Computed values

crystal; space group; case; method; remark; result; experimental value
Au2In; I4/mcm; (101) surface, 6.8 Å film; DFT (r2SCAN); -; surface energy γ 0.66 J m⁻²; -
GaNbZr; P4/nmm; -; OFR2; -; DOS within ~0.2 eV of EF 0.854 states/eV per atom; -
Ga8PAs6Sb; Pm; neutral As vacancy (site 1 of 6), 32-atom cell, from the pure elements; hybrid DFT (HSE06); doubtful: it includes the strain energy of another functional's geometry; energy of formation 3.32 eV; -
V2Y2O7; Fd-3m; -; DFT (r2SCAN); -; unit-cell parameter a 9.996 Å; a = 10.014 Å (X-ray diffraction)
Ta2O5; Cmmm; Re substituting for Ta, 1 in 8; DFT (r2SCAN); -; net spin magnetic moment per cell 2 μB; -
CrMoW2N4; P-6m2; -; PBEsol+DMFT; -; "largest long-lived d-shell local moment in the paramagnetic state 0.779 μB; maximum instantaneous local moment of a d shell 2.061 μB; m*/m_band 1.415"; -
Sc3MgS; Pm-3m; Se substituting for S, 12.5% Se-doped; r2SCAN+rVV10; -; DOS within ~0.4 eV of EF 0.776 states/eV per atom; -
LaSb (110); P4/mmm; 11.7 Å slab; DFT (r2SCAN); doubtful; work function φ 3.42 eV; -
SrCaSb; I4/mmm; Pb substituting for Sb, 1 in 10; hybrid DFT (HSE06); -; "theoretical largest energy gap near the Fermi level 0.476 eV; theoretical highest occupied to lowest unoccupied eigenvalue gap 0.000 eV; net spin magnetic moment per cell 1 μB; maximum atom-resolved spin moment 0.032 μB"; -
NiMnP (100); P4/nmm; 8.4 Å slab; r2SCAN+rVV10; -; "DOS within ~0.2 eV of EF 0.544 states/eV per atom; spin polarization near the Fermi level -8.15 %; maximum atom-resolved spin moment 3.874 μB"; -
Ca3Ir4Sn4; I-43m; -; DFT-PBEsol; -; bulk elastic modulus 111 GPa; -
AlCu2Ba (10-10); R-3m; 12.3 Å slab; DFT (r2SCAN); doubtful; DOS within ~0.2 eV of EF 0.494 states/eV per atom; -
AgAuZr4 (110); P4/mmm; 9.2 Å slab; DFT (r2SCAN); -; work function φ 3.77 eV; -
TaHf3S2Se6; P2/m; -; rVV10; without LO-TO splitting; highest optical phonon frequency at Γ 296 cm-1; -
Cu2Tl2GeTe4; Fmm2; neutral Ge on the Tl site, periodic cell with 36 atoms; hybrid DFT (HSE06); doubtful; "theoretical largest energy gap near the Fermi level 0.573 eV; theoretical highest occupied to lowest unoccupied eigenvalue gap 0.000 eV"; -
PdCoY4 (001); C2/c; 10.2 Å slab; hybrid DFT (HSE06); -; theoretical electronic band gap 0.00 eV; -
BeZn3S4; P-43m; Cd substituting for Zn, 1 in 12; DFT (r2SCAN); -; "unit-cell parameter a 5.289 Å; doped-site bond distance d_avg, averaged over the 4 nearest neighbours 2.490 Å; relative change in volume per atom 1.708 %"; -
AgAu3; P6_3/mmc; -; DFT-PBEsol; doubtful; DOS within ~0.4 eV of EF 0.235 states/eV per atom; -
CuRuCaSi2 (100); I-4m2; 9.9 Å slab; DFT-PBEsol; -; surface energy γ 1.60 J m⁻²; -
InAg2Sr2; -; (101) slab, ca. 9 Å thick, in the ordered crystal's own setting; hybrid DFT (HSE06); -; work function φ 2.67 eV; -
TiMoFe; Imma; -; BLYP; -; DOS within ~0.4 eV of EF 1.202 states/eV per atom; -
GaCuPdBa (11-20); R3m; 6.6 Å slab; DFT (r2SCAN); -; work function φ 2.82 eV; -
Y2CN2O2; P-3m1; -; hybrid DFT (HSE06); -; theoretical electronic band gap 5.21 eV; -
Ag2HgSnS2Se2; P1; -; TPSSh; -; theoretical electronic band gap 0.55 eV; -
Pb8S2Te5Se; P2/m; -; PET-OMAD-S (machine-learned potential); -; volume per atom 30.8 Å³ per atom; -
Ni4CaAsP2; P4/mmm; S substituting for P, 1/8 substitution; DFT (r2SCAN); -; "unit-cell parameter a 3.888 Å; c-axis lattice parameter 7.381 Å; doped-site bond distance d_avg, averaged over the 5 nearest neighbours 2.407 Å; relative change in volume per atom 1.209 %"; -
ScPoBr; Pmmn; neutral Br vacancy, 24-atom cell, from the pure elements; optB88-vdW; doubtful: it includes the strain energy of another functional's geometry; energy of formation 3.68 eV; -
CoNi3; P6_3/mmc; -; DFT (r2SCAN); -; "elastic stiffness coefficient c13 133.2 GPa; elastic stiffness coefficient c33 379.8 GPa; elastic stiffness coefficient c44 67.00 GPa; maximum atom-resolved spin moment 2.075 μB; Poisson's ratio (Voigt–Reuss–Hill average) 0.329; vL (polycrystal) 6.032 km s⁻¹"; CoNi3 (alloy, Fm-3m): ordered moment 1.9 μB (for Co, neutron diffuse scattering)
GaTi; P-1; neutral H in an interstitial position, 32-atom simulation cell, Ti-rich chemical potentials; BEEF-vdW; doubtful: it includes the strain energy of another functional's geometry; energy of formation -0.30 eV; -
ZrICl; C2/m; 2D sheet, thickness 1 layer; revTPSS; -; E_vac − E_VBM 4.16 eV; -
Al4VO7; Cmcm; Ta substituting for vanadium, 1/4 substitution; mBEEF; doubtful: the run may have ended in a false, metastable or unconverged electronic or spin state; net spin magnetic moment per cell 8 μB; -
GaIn2Mg5 (100); I4/mmm; 8.9 Å slab; hybrid DFT (HSE06); doubtful; DOS within ~0.2 eV of EF 0.334 states/eV per atom; -